Relaxed structures from a DFT study of Pb on Ca's site in CaF2 (Fm-3m)

They can include metastable forms and reference structures, such as a clean host or a free molecule. Learned potentials proposed many of the starting structures, and made any amorphous part.

A periodic cell (Ca38F78Pb, charge -4, atomic moments summing to 0.8 μB), relaxed in r2SCAN:
117
Lattice="-8.1575 5.4383 8.1575 -8.1575 -8.1575 5.4383 8.1575 5.4383 8.1575" pbc="T T T"
F -2.387 -2.393 2.313
Ca -2.681 -0.111 2.654
F -4.089 -4.085 4.084
F -4.121 -1.331 4.135
F -4.073 1.355 4.06
F -1.281 -1.293 4.205
F -1.346 1.359 4.188
F 1.373 1.386 4.167
Ca -5.443 -5.452 5.439
Ca -2.698 -2.694 5.362
Ca -5.439 0.035 5.434
Ca -2.727 2.706 5.436
Ca 2.802 2.733 5.447
Ca 0.009 0.051 5.483
F -6.421 3.71 6.427
F -4.056 -4.056 6.775
F -6.802 -4.026 6.781
F -6.767 -1.405 6.76
F -4.068 -1.351 6.801
F -1.372 -1.343 6.802
F -6.788 1.223 6.815
F -4.062 1.351 6.804
F -3.955 4.11 6.797
F -1.331 4.068 6.793
F 1.305 4.075 6.787
F -1.372 1.374 6.866
F 1.357 1.385 6.855
F 3.892 4.137 6.888
F -6.602 -6.616 6.966
Ca -8.153 -5.484 8.146
Ca -5.424 -2.733 8.134
Ca -8.133 -0.107 8.135
Ca -2.712 -0.027 8.194
Ca -5.473 2.684 8.17
Ca -0.001 2.723 8.181
F -1.321 -1.343 9.442
F -9.487 1.116 9.432
F -9.526 -4.114 9.506
F -6.799 -4.106 9.513
F -4.131 -4.036 9.458
F -9.522 -1.47 9.508
F -6.777 -1.466 9.513
F -4.073 -1.366 9.523
F -6.825 1.142 9.474
F -4.06 1.352 9.51
F -1.369 1.386 9.535
F 1.343 1.372 9.535
F -3.932 4.144 9.458
F -1.324 4.104 9.512
F 1.297 4.086 9.52
F 3.87 4.186 9.489
F -6.173 3.426 10.141
Ca -8.236 2.716 10.802
Ca -8.162 -2.761 10.856
Ca -10.872 0.043 10.853
Ca -5.443 0.003 10.861
Ca -0.01 -0.011 10.906
Ca 2.777 2.743 10.866
Ca -2.736 2.76 10.866
Ca -5.482 5.413 10.857
Ca 0.004 5.457 10.874
Ca -2.676 -2.845 10.983
F -1.668 -1.028 11.969
F -9.498 -1.361 12.199
F -4.208 -1.351 12.239
F -12.175 -1.344 12.221
F -6.865 -1.342 12.212
F -6.808 1.363 12.219
F -4.09 1.384 12.222
F 1.368 1.438 12.236
F -1.354 1.492 12.238
F -4.048 4.104 12.244
F -1.359 4.139 12.228
F 1.364 4.121 12.214
F -4.107 6.779 12.192
F -1.328 6.772 12.156
F 1.352 6.826 12.245
F -9.504 1.312 12.259
F -6.808 4.165 12.4
Ca -5.455 2.751 13.543
Ca -10.843 -2.681 13.575
Ca -5.52 -2.666 13.596
Ca -8.169 0.025 13.575
Ca -2.761 0.001 13.597
Ca 0 2.742 13.572
Ca -2.717 5.529 13.591
Ca -0.128 8.183 13.663
F -2.505 8.383 13.868
F -12.152 -1.328 14.941
F -9.499 -1.328 14.935
F -4.219 -1.313 14.929
F -9.524 1.379 14.911
F -6.8 1.376 14.888
F -4.108 1.392 14.945
F -1.339 1.437 14.928
F -1.383 4.036 14.923
F -4.085 4.067 14.944
F -6.86 -1.322 14.963
F -6.793 4.09 14.986
F -1.284 6.603 14.99
F -4.172 6.699 14.985
F -1.674 -1.053 15.234
Ca -5.453 0.015 16.324
Ca -8.153 2.744 16.282
Ca -2.723 2.697 16.287
Ca -5.469 5.401 16.335
Ca -2.777 8.073 16.292
Ca -10.867 0.031 16.375
Pb -0.48 10.162 16.372
F -6.793 1.412 17.54
F -9.451 1.444 17.552
F -6.803 4.087 17.648
F -4.069 1.351 17.665
F -4.066 4.058 17.656
F -4.166 6.728 17.658
Ca -5.45 2.717 19.042
F -6.644 4.235 20.257

A periodic cell (Ca38F78Pb, charge -4, atomic moments summing to 0.8 μB), relaxed in r2SCAN:
117
Lattice="-8.1575 5.4383 8.1575 -8.1575 -8.1575 5.4383 8.1575 5.4383 8.1575" pbc="T T T"
F -1.515 -1.543 1.52
Ca -2.712 0.007 2.674
F -4.008 -4.017 4.11
F -1.331 -1.373 4.112
F -4.075 -1.348 4.083
F -4.07 1.355 4.093
F -1.312 1.308 4.222
F 1.372 1.326 4.191
Ca -5.506 -5.46 5.305
Ca -2.704 -2.704 5.42
Ca -2.714 2.706 5.431
Ca 2.739 2.71 5.439
Ca -5.416 0.02 5.45
Ca 0.022 -0.013 5.466
F -6.477 3.749 6.47
F -4.071 -4.089 6.785
F -6.791 -3.964 6.78
F -4.055 -1.367 6.794
F -1.361 -1.361 6.755
F -6.759 -1.333 6.827
F -6.808 1.265 6.814
F -4.053 1.328 6.807
F -1.355 1.353 6.84
F 1.383 1.355 6.833
F -3.949 4.048 6.839
F -1.316 4.076 6.785
F 1.331 4.069 6.774
F 3.975 4.062 6.827
F -6.445 -6.467 7.147
Ca -8.158 -5.422 8.12
Ca -5.421 -2.757 8.14
Ca -5.43 2.736 8.144
Ca 0.003 2.74 8.129
Ca -8.15 -0.018 8.183
Ca -2.697 -0.018 8.234
Ca -2.675 5.403 8.186
Ca 2.674 5.401 8.176
F -1.293 -1.433 9.332
F 1.344 1.454 9.438
F -9.501 -4.089 9.531
F -6.787 -4.09 9.519
F -4.061 -4.078 9.527
F -9.514 -1.401 9.527
F -6.79 -1.401 9.523
F -4.128 -1.397 9.463
F -9.512 1.27 9.517
F -6.78 1.284 9.515
F -4.082 1.367 9.501
F -1.328 1.441 9.453
F 4.008 4.046 9.527
F -4.002 4.051 9.541
F -1.321 4.085 9.538
F 1.329 4.087 9.537
F -6.646 3.93 9.639
Ca 0.019 0.082 10.807
Ca -8.149 2.721 10.836
Ca -5.425 5.431 10.85
Ca -8.154 -2.723 10.858
Ca -2.649 -2.599 10.912
Ca -10.967 -0.032 10.883
Ca -5.361 -0.025 10.882
Ca 2.724 2.649 10.888
Ca -2.696 2.66 10.894
Ca 0.009 5.465 10.884
F -2.374 -0.288 11.174
F -9.494 -1.373 12.22
F -6.834 -1.372 12.218
F -9.512 1.337 12.2
F -6.79 1.342 12.202
F -4.051 4.088 12.246
F -1.358 4.175 12.238
F 1.388 4.17 12.234
F -4.061 6.801 12.245
F -1.357 6.812 12.224
F 1.384 6.818 12.222
F -12.111 -1.453 12.322
F -4.227 -1.436 12.302
F -4.131 1.413 12.252
F -1.294 1.582 12.294
F 1.307 1.564 12.285
F -6.79 4.066 12.261
Pb -0.05 -2.011 13.05
Ca -8.156 -0.006 13.543
Ca -2.651 -0.016 13.494
Ca -5.427 2.731 13.581
Ca 0.019 2.819 13.623
Ca -2.714 5.463 13.613
Ca 0.015 8.184 13.554
F -1.647 9.202 14.621
F -6.852 -1.346 14.944
F -9.519 1.339 14.866
F -6.779 1.336 14.867
F -4.067 1.36 14.929
F -1.298 1.529 14.941
F -6.763 4.072 14.914
F -12.106 -1.408 14.966
F -4.25 -1.434 14.954
F -9.475 -1.347 14.952
F -4.074 4.078 14.95
F -1.373 4.124 14.979
F -1.325 6.72 14.976
F -4.078 6.778 14.961
F -1.921 -0.793 15.509
Ca -8.147 2.674 16.227
Ca -10.887 0.008 16.297
Ca -5.401 0.005 16.297
Ca -2.71 2.671 16.298
Ca -2.698 8.187 16.298
Ca -5.435 5.42 16.407
F -9.493 1.352 17.529
F -6.789 1.368 17.531
F -6.87 4.025 17.495
F -4.012 4.018 17.605
F -4.037 6.814 17.646
F -4.072 1.348 17.686
Ca -5.523 2.848 19.065
F -5.671 5.221 19.245

A periodic cell (Ca19F40Pb, charge -4, atomic moments summing to 0.8 μB), relaxed in r2SCAN with forces of up to 0.13 eV/Å left:
60
Lattice="-2.7192 5.4383 8.1575 8.1575 5.4383 2.7192 -8.1575 5.4383 -2.7192" pbc="T T T"
F -5.793 7.723 -0.293
Ca -5.389 5.43 0.044
Ca -0.122 5.453 -0.007
Ca -2.841 8.145 0.032
Ca -2.864 2.624 0.072
F -1.593 4.17 1.173
F 1.242 6.681 1.293
F -1.423 6.801 1.253
F -4.168 4.04 1.425
F 3.952 4.119 1.38
F -4.05 6.706 1.414
F -4.221 9.492 1.37
F 1.017 4.107 1.472
F 3.971 6.67 1.452
F -6.897 6.621 1.57
F -1.641 9.358 1.578
F 2.248 8.679 2.302
Ca -5.553 8.098 2.65
Ca 0.072 2.484 2.722
Ca 2.535 5.336 2.726
Ca 0.024 8.227 2.665
Ca -2.726 5.356 2.794
Ca -2.773 10.843 2.778
F -1.363 6.847 3.779
F -1.302 3.875 3.921
F -4.229 6.754 3.954
F -4.184 9.415 3.993
F 1.228 6.732 4.06
F 3.887 6.683 4.117
F -6.928 9.38 4.057
F -4.055 12.239 4.074
F 1.234 4.062 4.185
F -1.397 12.145 4.207
F -1.523 9.509 4.265
F 1.147 9.5 4.304
F 6.456 7.007 4.364
F -2.53 5.389 5.421
Ca -0.173 5.49 5.434
Ca -2.789 7.876 5.37
Ca 2.587 8.096 5.409
Ca -5.348 10.816 5.389
Ca -2.788 13.756 5.471
Ca -0.111 10.829 5.599
Pb -10.07 10.754 5.7
F -0.813 7.486 6.251
F -3.824 9.535 6.609
F -4.384 6.99 6.687
F 3.986 9.424 6.699
F -6.609 12.136 6.724
F -4.022 12.187 6.721
F 1.483 6.604 6.755
F -6.515 9.5 6.757
F -1.339 12.522 6.789
F 1.404 9.399 6.916
F 1.322 12.148 6.925
F -1.175 9.816 7.198
Ca 2.764 10.821 8.202
Ca -0.025 8.109 8.286
Ca 0.043 13.551 8.328
F 3.78 9.291 9.433

A periodic cell (Ca38F78Pb, charge -4, atomic moments summing to 0.8 μB), relaxed in r2SCAN:
117
Lattice="-8.1575 5.4383 8.1575 -8.1575 -8.1575 5.4383 8.1575 5.4383 8.1575" pbc="T T T"
F -1.573 -1.558 1.584
Ca -2.695 -0.002 2.726
F -4.04 -4.074 4.102
F -4.092 -1.345 4.103
F -4.077 1.371 4.077
F -1.364 -1.35 4.159
F -1.377 1.334 4.19
F 1.287 1.309 4.275
Ca -2.693 -2.708 5.427
Ca -5.447 0.064 5.446
Ca -2.718 2.725 5.423
Ca 2.708 2.717 5.401
Ca -5.417 -5.47 5.519
Ca -0.034 -0.007 5.521
F -4.129 4.023 6.723
F -4.027 -4.025 6.779
F -6.888 -3.905 6.774
F -4.09 -1.352 6.791
F -1.367 -1.388 6.829
F -6.788 -1.258 6.793
F -4.046 1.344 6.811
F -6.742 1.512 6.761
F -1.353 4.05 6.777
F 1.301 4.069 6.816
F 3.943 4.077 6.814
F -1.364 1.371 6.865
F 1.377 1.374 6.877
F -5.799 -5.857 7.77
Ca -8.049 -5.519 8.113
Ca -8.16 0.014 8.134
Ca 2.696 5.427 8.148
Ca -5.446 -2.773 8.15
Ca -2.722 -0.019 8.162
Ca 0.019 2.696 8.216
Ca -5.359 2.712 8.302
Pb -7.312 5.288 8.357
F -1.414 -1.332 9.416
F -6.827 1.199 9.447
F -3.803 4.061 9.423
F -9.486 -4.105 9.497
F -4.074 -4.064 9.532
F -9.507 -1.391 9.511
F -6.801 -1.411 9.502
F -4.111 -1.38 9.505
F -9.509 1.285 9.511
F -4.004 1.277 9.537
F -1.339 1.346 9.547
F -1.248 4.083 9.537
F 1.368 4.09 9.547
F 4.001 4.084 9.535
F -6.81 -4.06 9.565
F 1.366 1.374 9.551
F -5.786 3.145 10.5
Ca -8.047 2.783 10.83
Ca -8.15 -2.734 10.858
Ca -2.646 -2.691 10.887
Ca 0.03 -0.177 10.903
Ca -10.872 -0.001 10.887
Ca -5.439 0.017 10.874
Ca -2.716 2.714 10.892
Ca 2.701 2.693 10.925
Ca -5.371 5.455 10.911
Ca 0.019 5.495 10.9
F -1.607 -1.134 12.107
F -12.015 -1.431 12.229
F -6.806 -1.367 12.22
F -4.166 -1.364 12.235
F -9.421 -1.347 12.215
F -9.49 1.379 12.212
F -1.348 4.152 12.232
F 1.369 4.166 12.244
F 1.372 6.825 12.227
F -6.811 1.325 12.258
F -4.078 1.359 12.251
F -1.356 1.453 12.252
F 1.332 1.541 12.327
F -3.996 4.119 12.29
F -4.022 6.791 12.306
F -1.333 6.849 12.252
F -6.882 4.161 12.371
Ca -5.456 2.763 13.523
Ca -10.791 -2.742 13.552
Ca -8.147 0.024 13.593
Ca -2.708 0.016 13.618
Ca -0.026 2.782 13.583
Ca -2.67 5.491 13.618
Ca -0.008 8.422 13.689
F -1.688 9.328 14.813
F -12.011 -1.446 14.906
F -4.151 -1.384 14.935
F -9.439 -1.347 14.949
F -6.796 -1.343 14.937
F -9.504 1.354 14.917
F -6.789 1.369 14.944
F -4.098 1.391 14.936
F -1.37 1.452 14.943
F -6.78 4.068 14.927
F -4.063 4.096 14.947
F -1.368 4.11 14.964
F -4.057 6.811 14.967
F -1.312 6.779 14.968
F -1.607 -1.123 15.207
Ca -10.923 -0.014 16.299
Ca -5.401 -0.011 16.28
Ca -2.711 2.709 16.307
Ca -5.404 5.462 16.309
Ca -8.129 2.691 16.416
Ca -2.726 8.17 16.36
F -6.741 4.128 17.426
F -9.572 1.325 17.552
F -6.652 1.255 17.618
F -4.03 1.37 17.643
F -4.034 4.088 17.647
F -4.077 6.803 17.701
Ca -5.515 2.797 19.021
F -7.941 2.718 19.063
F -6.107 4.768 19.792

A periodic cell (Ca19F40Pb, charge -3, atomic moments summing to 0.4 μB), relaxed in r2SCAN:
60
Lattice="-2.7192 5.4383 8.1575 8.1575 5.4383 2.7192 -8.1575 5.4383 -2.7192" pbc="T T T"
Pb -7.717 5.84 -2.416
Ca -2.734 2.737 -0.063
Ca -2.725 8.193 -0.057
Ca -5.503 5.44 -0.021
F -1.348 4.165 1.246
F -1.364 6.77 1.24
F -4.068 4.091 1.278
F 3.994 4.128 1.337
F -4.074 6.814 1.281
F -4.182 9.558 1.302
F 1.35 4.024 1.384
F 1.271 6.69 1.354
F -6.699 6.903 1.384
F -1.694 9.228 1.584
F 1.808 9.056 1.769
Ca -2.697 5.456 2.595
Ca -0.034 2.63 2.698
Ca 2.654 5.46 2.675
Ca -5.391 8.209 2.678
Ca -0.019 8.284 2.726
F -0.027 10.903 2.656
Ca -2.572 10.884 2.76
F -9.25 9.335 3.769
F -1.377 4.123 3.933
F -4.066 6.804 3.944
F -1.387 6.801 3.925
F 1.324 4.094 4.047
F 3.932 6.779 4.003
F -4.036 9.547 4.032
F -6.682 9.557 4.034
F -4.029 12.262 4.041
F 1.308 6.844 4.057
F -1.383 9.482 4.246
F 1.432 9.535 4.261
F -1.372 12.311 4.281
F 6.311 7.222 4.448
Ca 0.027 5.448 5.342
Ca -2.743 8.149 5.405
Ca 2.767 8.154 5.403
Ca -5.391 10.922 5.403
Ca 0.025 10.909 5.388
Ca -2.722 13.67 5.435
F -4.33 7.015 6.507
F -1.139 6.996 6.454
F -6.659 9.583 6.722
F -4.015 9.579 6.722
F 4.098 9.565 6.675
F -4.03 12.219 6.745
F 1.451 6.803 6.758
F 1.388 9.527 6.811
F -1.31 9.577 6.828
F -6.755 12.28 6.766
F 1.385 12.274 6.758
F -1.326 12.222 6.859
Ca 0.005 8.161 8.12
Ca -2.695 10.866 8.126
Ca 2.699 10.889 8.11
Ca 0.021 13.644 8.114
F 3.843 9.353 9.256
F 1.266 12.244 9.466

A periodic cell (Ca19F40Pb, charge +2), relaxed in HSE06 with forces of up to 0.12 eV/Å left:
60
Lattice="-2.7192 5.4383 8.1575 8.1575 5.4383 2.7192 -8.1575 5.4383 -2.7192" pbc="T T T"
Pb -8.154 5.441 -2.716
F -6.903 6.701 -1.462
F -4.154 4.072 -1.334
F -4.153 6.806 -1.334
Ca -2.761 2.78 0.016
Ca 0.001 5.439 0
Ca -2.761 8.098 0.016
Ca -5.408 5.439 0.064
F -6.798 6.813 1.302
F -1.257 9.617 1.251
F 1.252 9.615 1.258
F -4.071 4.093 1.402
F -1.353 4.055 1.396
F 1.396 4.055 1.355
F -4.071 6.785 1.403
F -1.353 6.825 1.396
F 1.396 6.823 1.355
F -4.019 9.504 1.359
Ca 2.777 5.439 2.711
Ca -5.437 8.158 2.72
Ca 0.016 2.778 2.762
Ca -2.709 5.439 2.776
Ca 0.017 8.1 2.763
Ca -2.782 10.878 2.75
F 6.902 6.702 3.971
F -1.384 9.51 4.003
F 1.359 9.504 4.021
F -1.384 12.245 4.003
F 1.402 4.093 4.072
F -4.076 6.813 4.139
F 1.403 6.785 4.072
F 4.139 6.813 4.078
F -6.856 9.503 4.08
F -4.12 9.532 4.087
F -4.12 12.223 4.087
F -1.333 4.072 4.156
F -1.333 6.806 4.155
F -9.619 9.617 4.187
Ca 0.065 5.439 5.41
Ca -2.733 8.218 5.397
Ca 2.72 8.158 5.439
Ca -5.494 10.877 5.449
Ca -0.009 10.877 5.382
Ca -2.733 13.537 5.396
F 1.301 6.813 6.8
F -4.114 9.492 6.804
F -1.363 9.493 6.763
F 1.353 9.531 6.757
F 1.353 12.223 6.757
F -4.113 12.262 6.804
F -1.364 12.263 6.763
F -3.971 6.699 6.901
F -1.463 6.701 6.905
F 4.081 9.504 6.858
Ca 0.043 8.217 8.143
Ca 2.69 10.878 8.093
Ca 0.044 13.538 8.143
F 1.438 9.51 9.492
F 1.437 12.245 9.493
F 4.189 9.615 9.621

A periodic cell (Ca19F40Pb, charge +1, net moment 1 μB), relaxed in HSE06:
60
Lattice="-2.7192 5.4383 8.1575 8.1575 5.4383 2.7192 -8.1575 5.4383 -2.7192" pbc="T T T"
F -6.833 6.784 -1.379
F -4.124 4.078 -1.348
F -4.124 6.799 -1.348
Ca -2.763 2.76 0.007
Ca -5.432 5.438 0.041
Ca -0.013 5.44 0
Ca -2.762 8.118 0.007
F -6.813 6.806 1.338
F -1.354 9.533 1.337
F 1.325 9.532 1.34
F -4.09 4.087 1.38
F -1.37 4.072 1.375
F 1.362 4.072 1.357
F -4.09 6.79 1.38
F -1.371 6.805 1.376
F 1.362 6.805 1.358
F -4.071 9.51 1.357
Ca -0.006 2.759 2.749
Ca -2.727 5.439 2.745
Ca 2.732 5.439 2.713
Pb 8.147 5.436 2.722
Ca -0.006 8.119 2.748
Ca -5.452 8.158 2.719
Ca -2.774 10.877 2.739
F -1.384 9.517 4.047
F -1.385 12.238 4.046
F -1.361 4.079 4.11
F 1.367 4.087 4.076
F -4.09 6.806 4.1
F -1.361 6.799 4.111
F 1.366 6.791 4.076
F 4.087 6.806 4.077
F 6.804 6.784 4.056
F -9.55 9.533 4.1
F -6.832 9.509 4.081
F -4.112 9.525 4.081
F 1.344 9.51 4.058
F -4.112 12.229 4.081
Ca 0.029 5.438 5.419
Ca -2.739 8.199 5.407
Ca 2.706 8.158 5.438
Ca -5.478 10.877 5.444
Ca -0.019 10.877 5.411
Ca -2.739 13.556 5.409
F -4.07 6.783 6.817
F -1.393 6.784 6.82
F 1.325 6.806 6.8
F -4.107 9.51 6.8
F -1.375 9.51 6.782
F 1.344 9.525 6.777
F 4.068 9.51 6.819
F -4.108 12.244 6.8
F -1.375 12.244 6.782
F 1.344 12.229 6.778
Ca 2.685 10.877 8.115
Ca 0.017 8.197 8.151
Ca 0.016 13.557 8.151
F 1.378 9.517 9.505
F 4.088 9.533 9.536
F 1.379 12.237 9.505

A periodic cell (Ca19F40Pb), relaxed in HSE06:
60
Lattice="-2.7192 5.4383 8.1575 8.1575 5.4383 2.7192 -8.1575 5.4383 -2.7192" pbc="T T T"
F -6.738 6.874 -1.281
Ca -2.755 2.746 -0.002
Ca -5.437 5.438 0.028
Ca -0.014 5.439 0
Ca -2.755 8.131 -0.002
Pb -0.011 10.873 0.003
F -4.095 4.081 1.358
F -1.376 4.092 1.353
F 1.34 4.092 1.361
F 4.053 4.086 1.362
F -6.814 6.799 1.381
F -4.096 6.797 1.358
F -1.376 6.785 1.354
F 1.34 6.785 1.361
F 4.052 6.792 1.361
F -1.453 9.441 1.435
F 1.42 9.443 1.439
F -4.115 9.517 1.356
Ca -0.015 2.748 2.743
Ca -2.731 5.439 2.716
Ca 2.702 5.44 2.715
Ca -0.013 8.131 2.741
Ca -5.452 8.156 2.721
Ca -2.76 10.877 2.734
F -9.452 9.444 4.003
F -1.375 4.087 4.066
F 1.348 4.081 4.082
F -4.088 6.799 4.057
F -1.375 6.792 4.067
F 1.347 6.796 4.083
F 4.043 6.799 4.076
F -6.788 9.517 4.083
F -4.093 9.521 4.074
F -1.37 9.523 4.091
F 1.342 9.517 4.101
F -4.093 12.234 4.075
F -1.37 12.231 4.09
F 6.707 6.873 4.153
Ca 0.018 5.437 5.423
Ca -2.732 8.186 5.414
Ca 2.706 8.16 5.439
Ca -5.448 10.877 5.443
Ca -0.018 10.878 5.44
Ca -2.73 13.569 5.415
F -4.164 6.872 6.721
F -1.295 6.873 6.723
F 1.369 6.8 6.802
F -6.798 9.524 6.795
F -4.084 9.53 6.795
F -1.37 9.53 6.804
F 1.348 9.521 6.798
F 4.069 9.516 6.776
F -6.799 12.231 6.796
F -4.085 12.224 6.795
F -1.37 12.223 6.804
F 1.348 12.233 6.799
Ca 2.692 10.877 8.128
Ca 0.01 8.184 8.16
Ca 0.008 13.572 8.16
F 3.992 9.442 9.438

A periodic cell (Ca19F40Pb, charge -1, net moment 1 μB), relaxed in HSE06:
60
Lattice="-2.7192 5.4383 8.1575 8.1575 5.4383 2.7192 -8.1575 5.4383 -2.7192" pbc="T T T"
F -6.692 6.889 -1.196
Ca -2.734 2.73 -0.007
Ca -5.415 5.444 0.035
Ca -2.73 8.147 -0.005
Pb -0.002 10.868 0.005
F -4.08 4.08 1.337
F -1.363 4.059 1.345
F -1.364 6.699 1.283
F -4.216 9.552 1.336
F 1.341 4.095 1.386
F 4.051 4.091 1.36
F -6.795 6.796 1.425
F -4.085 6.81 1.352
F 1.332 6.794 1.362
F 4.024 6.79 1.368
F 1.524 9.433 1.476
F -1.749 9.162 1.734
Ca -0.009 2.733 2.745
Ca -2.714 5.437 2.683
Ca 2.686 5.446 2.708
Ca -5.437 8.168 2.719
Ca -0.021 8.151 2.731
Ca -2.747 10.868 2.74
F -4.078 6.793 4.038
F -1.382 6.771 3.961
F -9.415 9.428 3.986
F -1.378 4.086 4.054
F 1.315 4.078 4.087
F 1.352 6.802 4.081
F 4.045 6.807 4.072
F -6.762 9.516 4.085
F -4.07 9.515 4.079
F 1.363 9.524 4.119
F -4.036 12.238 4.071
F -1.339 12.234 4.103
F 6.699 6.881 4.172
F -1.332 9.551 4.204
Ca 0.027 5.449 5.42
Ca -2.695 8.165 5.428
Ca 2.721 8.153 5.437
Ca -5.404 10.873 5.449
Ca -2.708 13.583 5.411
Ca -0.001 10.882 5.475
F -0.994 7.13 6.449
F -4.236 6.885 6.684
F 4.079 9.521 6.731
F 1.492 6.774 6.822
F -6.738 9.525 6.789
F -4.047 9.526 6.795
F 1.369 9.512 6.806
F -6.768 12.224 6.798
F -4.056 12.224 6.772
F 1.365 12.242 6.819
F -1.353 12.252 6.812
F -1.349 9.611 6.874
Ca 2.701 10.876 8.122
Ca 0.014 8.169 8.163
Ca -2.717 10.877 8.157
Ca 0.02 13.587 8.165
F 3.975 9.429 9.351

A periodic cell (Ca19F40Pb, charge -2), relaxed in HSE06 with forces of up to 0.22 eV/Å left:
60
Lattice="-2.7192 5.4383 8.1575 8.1575 5.4383 2.7192 -8.1575 5.4383 -2.7192" pbc="T T T"
F -6.66 6.938 -1.158
Ca -2.708 2.753 -0.025
Ca -5.417 5.451 -0.001
Ca -2.706 8.206 0.098
Pb -0.173 10.709 0.163
F -1.298 6.708 1.205
F -4.053 4.095 1.312
F -1.344 4.109 1.323
F -4.124 6.769 1.298
F 1.329 6.82 1.33
F 4.016 6.824 1.347
F -4.232 9.639 1.256
F 1.346 4.123 1.371
F -6.77 6.844 1.445
F 1.536 9.416 1.464
F -2.477 8.447 2.45
Ca 0.008 2.758 2.743
Ca -2.694 5.504 2.653
Ca 2.66 5.51 2.679
Ca -5.336 8.204 2.704
Ca -0.137 8.18 2.689
Ca -2.687 10.759 2.693
F -9.38 9.347 3.928
F -1.38 4.077 4.014
F -1.318 6.69 4.014
F -4.076 6.772 4.04
F 4.05 6.833 4.031
F -4.007 12.242 4.012
F 1.325 4.115 4.088
F 1.342 6.845 4.066
F -6.736 9.535 4.076
F -4.1 9.573 4.137
F 1.401 9.561 4.101
F -1.305 12.23 4.095
F 6.683 6.96 4.195
F -1.245 9.595 4.225
Ca -2.677 8.149 5.369
Ca 2.743 8.162 5.402
Ca -5.387 10.918 5.447
Ca -2.689 13.582 5.367
Ca 0.012 5.449 5.453
Ca 0.059 10.911 5.473
F -1.048 7.106 6.506
F -4.263 6.926 6.649
F 4.096 9.536 6.697
F -4.014 12.23 6.733
F 1.492 6.795 6.807
F -4.016 9.539 6.785
F 1.395 9.516 6.795
F -6.722 9.558 6.769
F -1.313 12.226 6.795
F -6.726 12.267 6.793
F 1.408 12.266 6.816
F -1.306 9.604 6.857
Ca -2.68 10.875 8.11
Ca 2.716 10.88 8.124
Ca 0.036 13.609 8.133
Ca 0.013 8.161 8.168
F 3.974 9.403 9.317
F 1.328 9.565 9.497

A periodic cell (Ca19F40Pb, charge -3, net moment 1 μB), relaxed in HSE06:
60
Lattice="-2.7192 5.4383 8.1575 8.1575 5.4383 2.7192 -8.1575 5.4383 -2.7192" pbc="T T T"
F -6.658 6.9 -1.237
Ca -2.681 2.691 -0.111
Ca -5.422 5.435 -0.015
Ca -2.72 8.192 0.067
F -1.293 6.694 1.196
F -4.023 4.048 1.278
F -1.285 4.093 1.312
F -4.087 6.755 1.29
F -4.29 9.556 1.32
F 1.372 4.081 1.415
F 4.022 4.104 1.375
F -6.735 6.82 1.42
F 1.296 6.759 1.394
F 3.887 6.776 1.416
F 1.631 9.294 1.595
F -2.283 8.594 2.296
Ca -2.635 5.421 2.607
Pb 7.485 5.423 2.715
Ca 2.659 5.463 2.74
Ca -0.067 8.19 2.688
Ca -2.696 10.785 2.687
Ca 0.058 2.723 2.755
Ca -5.336 8.138 2.784
F -3.959 6.653 3.921
F -1.331 4.054 4.021
F -1.297 6.699 4.003
F -9.39 9.421 3.957
F -3.972 12.215 4.045
F 1.309 4.088 4.132
F 1.345 6.842 4.108
F 4.023 6.787 4.081
F -6.726 9.532 4.087
F -4.031 9.564 4.088
F 1.423 9.56 4.175
F -1.252 12.2 4.172
F -1.236 9.556 4.269
F 6.605 7.056 4.375
Ca -2.716 8.101 5.403
Ca 2.786 8.157 5.432
Ca -2.644 13.566 5.393
Ca 0.019 5.448 5.464
Ca -5.32 10.853 5.469
Ca 0.077 10.877 5.504
F -4.962 7.707 5.84
F -1.056 7.05 6.57
F 4.18 9.479 6.655
F -3.964 12.181 6.744
F 1.525 6.771 6.827
F 1.47 9.51 6.844
F -6.693 9.611 6.79
F -3.864 9.59 6.845
F 1.383 12.229 6.788
F -6.696 12.257 6.788
F -1.278 12.251 6.845
F -1.209 9.6 6.91
Ca 0.059 8.146 8.181
Ca -2.621 10.877 8.151
Ca 2.736 10.958 8.186
Ca 0.05 13.638 8.174
F 3.887 9.237 9.193

A periodic cell (Ca19F40Pb, charge -4, net moment 2 μB), relaxed in HSE06:
60
Lattice="-2.7192 5.4383 8.1575 8.1575 5.4383 2.7192 -8.1575 5.4383 -2.7192" pbc="T T T"
F -6.524 6.957 -1.191
Ca -2.667 2.682 -0.075
Ca -5.394 5.437 -0.012
Ca -2.706 8.229 0.046
F -1.29 6.737 1.185
F -4.033 4.053 1.254
F -1.275 4.167 1.257
F -4.071 6.771 1.282
F -4.3 9.55 1.318
F 1.319 4.078 1.422
F 3.924 4.136 1.399
F -6.726 6.803 1.428
F 1.289 6.784 1.415
F 3.888 6.775 1.427
F 1.672 9.302 1.578
F -2.281 8.633 2.284
Ca -2.622 5.432 2.589
Ca 0 2.658 2.707
Ca 2.606 5.455 2.742
Ca -0.084 8.251 2.659
Ca -2.697 10.825 2.696
Pb 7.449 5.452 2.763
Ca -5.33 8.14 2.769
F -3.962 6.679 3.903
F -9.268 9.365 3.908
F -1.313 4.081 3.999
F -1.312 6.721 3.993
F 1.295 4.053 4.12
F 3.89 6.743 4.072
F 1.285 6.862 4.108
F -6.667 9.542 4.076
F -4.012 9.553 4.092
F -3.982 12.227 4.059
F 1.432 9.558 4.16
F -1.24 9.528 4.31
F -1.235 12.194 4.268
F 6.163 7.41 4.721
Ca 0.027 5.446 5.442
Ca -2.728 8.062 5.429
Ca 2.801 8.163 5.437
Ca -2.661 13.62 5.415
Ca -5.283 10.865 5.467
Ca 0.092 10.871 5.517
F -4.956 7.681 5.863
F -1.037 7.036 6.577
F 4.213 9.523 6.591
F -3.862 12.119 6.734
F 1.529 6.77 6.816
F 1.484 9.512 6.834
F -6.657 9.61 6.783
F -3.836 9.567 6.822
F -6.626 12.245 6.787
F 1.42 12.227 6.793
F -1.176 9.583 6.931
F -1.218 12.238 6.897
Ca -2.598 10.882 8.148
Ca 0.096 8.14 8.182
Ca 2.761 10.933 8.208
Ca 0.099 13.64 8.17
F 3.535 8.943 8.909
